Formula & Space group & System & Functional & Volume [Å³ per atom] & expt. \\
\hline
hexagonal GaSb & P6_3/mmc, no. 194 & - & DFT (LDA) & 23 & - \\
hexagonal Co6Ge3MgSi3 & P-6m2, no. 187 & +2.4% equibiaxial strain in (0001) & PET-OMat-S (machine-learned potential) & 13 & - \\
monoclinic Ag2CoCu & P2/m, no. 10 & - & DFT-PBEsol & 14 & - \\
Eu7Co4InGa12 & P4/m & - & PBE+U & 22 & - \\
B1 CNb & - & - & rSCAN & 11 & volume = 11.16 Å³/atom (diffraction) \\
hexagonal NiS & - & - & DFT (LDA) & 12 & volume = 13.71 Å³/atom (300 K, diffraction) \\
tetragonal Al2O6SrZr & P4/mmm, no. 123 & at 2 gigapascals & MACE-MPA-0 (machine-learned potential) & 10 & - \\
hexagonal ordered Ge1.5Si1.5N4 & P-6, no. 174 & uniaxial strain ε = -1.5% along [1-100] & DFT-PBEsol & 11 & - \\
trigonal ordered HfS0.4Se1.6 & P-3m1, no. 164 & P-3m1 atomic arrangement with 20% mixed pairs & PET-MAD-S 1.6+D3(BJ) (machine-learned potential) & 24 & - \\
TiS & P-6m2 & - & DFT-PBE & 15 & TiS (R-3m): volume = 14.86 Å³/atom (diffraction) \\
orthorhombic Al7Nb3Ru2 & Fmmm, no. 69 & -0.5% equibiaxial strain in (100) & DFT-PBEsol & 15 & - \\
trigonal SSeW & P-3m1, no. 164 & uniaxial strain ε = +0.75% along [11-20] & CHGNet 0.3.0+D3(BJ) (machine-learned potential) & 19 & - \\